Q: What does r²SCAN+D3(BJ) give for C18H4F4N4Se4 (P-1)?
A: The formation enthalpy is -0.09 eV/atom.

Q: What does WC give for TcAuF6 (R-3)?
A: The formation enthalpy is -1.62 eV/atom.

Task: estimate the HSE06 hybrid DFT result for Ba2UP2O10 (C2/m) (+1.5% biaxial strain in the (100) plane).
Answer: calculated bandgap 4.35 eV

Q: What does GGA-PBEsol give for V2ZrN (P4/nmm)?
A: The density of states within about 0.2 eV of the Fermi energy is 0.795 states/eV per atom, the G_VRH is 73.14 GPa, the modulus of elasticity (Hill average) is 197.6 GPa, the elastic stiffness c11 is 360.9 GPa, the elastic stiffness c12 is 194.6 GPa and the elastic stiffness c13 is 127.5 GPa.

Q: What does MACE-MPA-0+D3(BJ) (machine-learned potential) give for C10H10Cl4N2Pt (C2/m) (at 3 GPa)?
A: The volume is 10.5 A^3/atom.
In the lab, C10H10Cl4N2Pt (C2/m) at ambient pressure shows a volume of 11.74 Å³/atom (173 K, diffraction).

Q: What does r²SCAN+D3(BJ) give for C20H14S2 (P21/c) (at 2 GPa)?
A: The conduction-band effective mass is 1.47 m0.

Task: estimate the DFT-LDA result for rock-salt InP.
Answer: density of states within about 0.2 eV of the Fermi energy 0.522 states/eV per atom and ⟨v_F⟩ 7.729 10⁵ m/s

Task: estimate the r2SCAN meta-GGA result for PdP2 (Pa-3) (on the lattice of NiP2).
Answer: average nearest-neighbor distance 2.154 Å and average Pd-site bond length (6 nearest neighbors) 2.280 Å

Q: What does HSE06 hybrid DFT give for Al2GaN2As (P3m1) (+0.75% biaxial strain in the (10-10) plane)?
A: The calculated bandgap is 0.00 eV.

Task: estimate the BEEF-vdW result for Bi3Sb2Se2 (C2/m).
Answer: volume 33.9 A^3/atom

Task: estimate the TPSS result for zinc-blende InSb (F-43m) (+1.6% biaxial strain in the (110) plane, other dimensions held).
Answer: E_strain 3.915 meV atom⁻¹ and average of the two in-plane principal stresses (tension taken as positive) 1.365 GPa

Task: estimate the r2SCAN meta-GGA result for post-aragonite CaCO3 (Pmmn) (at 6 GPa).
Answer: volume 9.8 A^3/atom
Experiment gives CaCO3 (R-3c) at ambient pressure a volume of 12.27 Å³/atom (diffraction).